We ran r2SCAN+rVV10 on Cu3Co4Ge2 [P-3m1] and found that its calculated band gap is 0.0 eV.

When Ta2Ru [I4/mmm] is calculated with r2SCAN+SOC, the calculated band gap is 0.0 eV.

When AuVHf2 [P4/mmm] is calculated with mBEEF, the calculated band gap is 0.0 eV.

When H5NBr2 [Imm2] (at p = 4 GPa) is calculated with HSE06+D3, the calculated band gap is 6.1 eV.

We ran HSE03 on orthorhombic Ga2Se3 and found that its calculated band gap is 1.4 eV. In the lab, Ga2Se3 (phase not stated) shows a band gap of 2.0 eV.

We ran DFT (PBEsol) on BeZn2CdTe4 [P-42m] and found that its calculated band gap is 1.4 eV.

We ran PBEsol+DMFT on NiRuP [P-62m] and found that its calculated band gap is 0.0 eV.

When Ba5Ta4O15 [P-3m1] is calculated with r2SCAN50, the calculated band gap is 7.9 eV. Measurements on it find a band gap of 3.98 eV (powder, UV-vis diffuse reflectance).

When Pt5Ti [Cmmm] is calculated with HSEsol, the calculated band gap is 0.0 eV.

When HgCa2F6 [Immm] (-1.2% biaxial strain parallel to (001)) is calculated with DD-RSH-CAM, the calculated band gap is 8.6 eV.

We ran DD-RSH-CAM on AuAlSeS [Pma2] and found that its calculated band gap is 3.1 eV.

We ran rVV10 on Pd6GeSi2 [P-62m] and found that its calculated band gap is 0.0 eV.

When ilmenite-type IrMnO3 is calculated with PBEsol+DMFT (remark: not the ground state), the calculated band gap is 0.0 eV.

When RhIrFeGe [F-43m] is calculated with hybrid DFT (HSE06), the calculated band gap is 0.0 eV.

We ran DFT (r2SCAN) on Rb3NbSeTe3 [R3m] and found that its calculated band gap is 1.5 eV.

We ran DFT (LDA) on RbClF [I4/mmm] and found that its calculated band gap is 2.8 eV.